Computed values

NiCu (P-6m2) | WC | atomic volume: 10.8 Å3/atom
Sc2InAlN4 (P2/m), -1.5% biaxial strain in the (001) plane | MACE-MPA-0+D3(BJ) (machine-learned potential) | atomic volume: 10.5 Å3/atom
altaite (lead telluride) | r2SCAN | atomic volume: 34.9 Å3/atom; vs lab value: volume = 33.61 Å³/atom (298 K, diffraction)
PbBi2Te4 (I-4m2) | GFN1-xTB (tight binding) | atomic volume: 32.3 Å3/atom
In2GaAl3As6 (P3m1) | PET-OMat-S (machine-learned potential) | atomic volume: 25.5 Å3/atom
NbWTi2O8 (P2/m) | PET-OMAD-S (machine-learned potential) | atomic volume: 10.9 Å3/atom
IrNiGeSi (Pmc21) | PET-OMAD-S (machine-learned potential) | atomic volume: 13.7 Å3/atom
Hg2STe (P-4m2), +1% uniaxial strain along [001] | PBEsol | atomic volume: 29.9 Å3/atom
InGaS3 (C2/m), +1% biaxial strain in the (100) plane | PET-OMat-S (machine-learned potential) | atomic volume: 22.7 Å3/atom
SiO2 (P6222), -0.8% biaxial strain in the (11-20) plane | non-SCC DFTB (tight binding) | atomic volume: 12.9 Å3/atom; vs lab value: unstrained SiO2 (P6222): volume = 13.23 Å³/atom (diffraction)
Ba2CeRuO6 (Fm-3m) | PBEsol | atomic volume: 14.7 Å3/atom
β-sodium disulfide | PET-MAD-S 1.6 (machine-learned potential) | atomic volume: 21.9 Å3/atom; vs lab value: NaS (R-3m): volume = 26.23 Å³/atom (diffraction)
Ti2CO2 (I-4m2), at 2 GPa | LDA (remark: doubtful: it relaxed to a cell whose proportions differ from the given one's by over 8%) | atomic volume: 11.5 Å3/atom
NbMo3S8 (P-6m2) | LDA | atomic volume: 17.1 Å3/atom
Pb4C3Ge (P-43m), +0.75% uniaxial strain along [110] | PBE | atomic volume: 22.4 Å3/atom
CoFe (Pm-3m), -2% uniaxial strain along [111] | PET-OMat-S (machine-learned potential) | atomic volume: 11.3 Å3/atom; vs lab value: unstrained CoFe (Pm-3m): volume = 11.66 Å³/atom (diffraction)